First-principles data

We ran r²SCAN+rVV10 on MgMn5Te8 in P-3m1 and found that its computed energy gap is 0.0 eV.

When CuCr3O6 in R3 (start: HSE06) is calculated with spin-polarised G0W0 from HSE06, the separation between the conduction band edge and the lowest unoccupied d level in G₀W₀ starting from HSE06 is 0.00 eV.

We ran r2SCAN on MnCuH2 in #123 and found that its atomic volume is 8 Å³ per atom.

When Mn2F5 in C2/c is calculated with r²SCAN+U fit to orders, the magnon band width W_mag (fit to spin configurations) is 46 meV, the Curie-Weiss temperature from energy mapping is 141 K, the spin-wave velocity v_sw from exchange constants fitted to different magnetic orders is 4.4 km s⁻¹ and the T_N^MF (total-energy mapping) is 204 K. As measured, Mn2F5 (phase not stated) has a Curie-Weiss temperature of -45 K (magnetic susceptibility).

When cubic CaHfF6 is calculated with Slack's formula on r²SCAN's elastic constants, the lattice thermal conductivity estimated with the Slack equation at 300 K is 1.7 W m-1 K-1.

We ran r2SCAN on Lu2BiO2 in #139 and found that its total magnetic moment per atom is 0.0 μ_B/atom.

We ran PBE on Ti3SiC2 (titanium silicon carbide) in #194 and found that its bulk modulus K is 184 GPa. In the lab, it shows a bulk modulus of 206 GPa (diamond-anvil cell XRD).

We ran r2SCAN on Th2AlAs in #63 and found that its ρ is 8.57 g/cm³, its signed distance to the hull of all other phases (positive above) is 44 meV per atom, its cohesive energy E_c is 5.53 eV atom⁻¹ and its total density of states (TDOS) at E_F is 0.67 per eV per atom.